Computed values

| compound | symmetry | case | observed | functional | calculated lowest direct bandgap [eV] |
|---|---|---|---|---|---|
| Mg2Si | Fm-3m | - | smallest direct gap = 2.17 eV (roughly, at 77 K, by reflectivity) | GW (G0W0 from PBE) | 2.382 |
| cubic BAs | F-43m, cubic | (111) plane strained biaxially by -1.6% | unstrained BAs (F-43m): smallest direct gap = 4.12 eV (298 K, ellipsometry) | optB88-vdW | 3.096 |
| Cu1 In1 O2 | R-3m, rhombohedral | at the lattice parameters of ScCuO2 | - | PBE0 | 3.874 |
| S2 Si1 | P4_12_12, tetragonal | - | - | r²SCAN | 3.273 |
| Cs2AgBiCl6 double perovskite | Fm-3m | - | - | HSE06@PBE | 3.923 |
| BN | F-43m | at 8 GPa | BN (hexagonal (layered), P63/mmc): smallest direct gap = 6.42 eV (film, 300 K, photocurrent excitation spectroscopy) | GGA-PBEsol | 8.954 |
| FeSi-type RuSi | P2_13, cubic | - | band gap = 0.31 eV (activated resistivity) | HSEsol | 0.851 |
| cubic perovskite CsCdBr3 | Pm-3m | - | CsCdBr3 (P63/mmc): optical gap = 4.1 eV (experimental value quoted from earlier work) | SCAN | 1.742 |
| tetragonal rutile SnO2 | - | under 12 GPa pressure | SnO2 (tetragonal, P42/mnm) at ambient pressure: band gap = 3.6 eV | GLLB-SC | 3.763 |
| rock-salt LiCl | - | - | band gap = 9.4 eV (NaCl structure) | HSE06@PBE | 7.765 |
| C2 Si1 Ti1 | P3m1, trigonal | - | - | HSE | 1.734 |
| Bi2 Mg2 Sr1 | P-3m1, trigonal | - | - | GW (G0W0 from PBE) | 1.101 |
| Al1 Ga1 N3 Sc1 | P3m1, trigonal | - | - | HSEsol | 3.256 |
| Mg1 O2 Zn1 | P-4m2, tetragonal | (100) plane strained biaxially by -1% | Mg1 O2 Zn1 (alloy, P63mc): band gap = 4.5 eV (film) | PBE0@PBE | 4.492 |
| Al3NP2 | Imm2 | - | - | HSE06@PBE | 1.069 |
| As2 Ba1 Ca2 | P-3m1, trigonal | - | - | HSE06@PBE | 2.251 |
| rock-salt CaSe | Fm-3m | - | smallest direct gap = 4.9 eV (NaCl structure, 2 K, at X) | HSE | 4.098 |
| rock-salt NaF | Fm-3m, cubic | (001) plane strained biaxially by +1% | unstrained NaF (NaCl structure, Fm-3m): band gap = 11.6 eV | WC | 6.159 |
| B3 BeTe | - | under 2 GPa pressure | BeTe (zinc blende, F-43m) at ambient pressure: smallest direct gap = 4.1 eV (300 K, optical reflection) | GGA-PBE | 3.591 |
| PbZnS2 | P-4m2 | - | - | GW (G0W0 from PBEsol) | 2.114 |
| LiZnN | F-43m | at 15 GPa | LiZnN (F-43m) at ambient pressure: band gap = 1.98 eV (photoacoustic spectroscopy) | HSE03 | 2.279 |
| zinc-blende AlAs | F-43m | - | smallest direct gap = 2.95 eV (zincblende, 300 K) | r²SCAN | 2.636 |
| Al3 B1 N2 P2 | P-4m2, tetragonal | uniaxially strained by +2.4% along [001], zero transverse strain | - | TPSS | 0.435 |
| Pb1 Se1 Sn1 Te1 | R3m, rhombohedral | - | - | HSE | 0.374 |
| otavite (CdCO3) | - | under uniaxial strain of -0.75% in the [0001] direction | - | HSE | 5.655 |
| 2H-CuGaO2 | P63/mmc | - | CuGaO2 (Pna21): optical gap = 1.47 eV (at an unstated temperature, by diffuse reflectance, on a powder) | HSE | 3.811 |
| rock-salt SrTe | Fm-3m | +1.2% biaxial strain in the (111) plane | unstrained SrTe (Fm-3m): smallest direct gap = 3.6 eV (optical spectroscopy) | GW (G0W0 from PBE) | 3.640 |
| C1 Si1 | P-6m2, hexagonal | -1.5% biaxial strain in (0001), no Poisson relaxation | unstrained C1 Si1 (cubic, F-43m): smallest direct gap = 6.0 eV (300 K) | HSE | 2.797 |
| Ag1 Bi1 S2 | R-3m, rhombohedral | - | - | GGA-PBEsol | 1.111 |
| antifluorite Li2S | Fm-3m, cubic | - | - | PBE0@PBE | 6.092 |
| cubic Rb2Se | - | - | - | GGA-PBE | 2.022 |
| Ga1 H1 Sn1 Sr1 | P3m1, trigonal | under uniaxial strain of +4.5% in the [0001] direction | - | HSE06@PBE | 1.099 |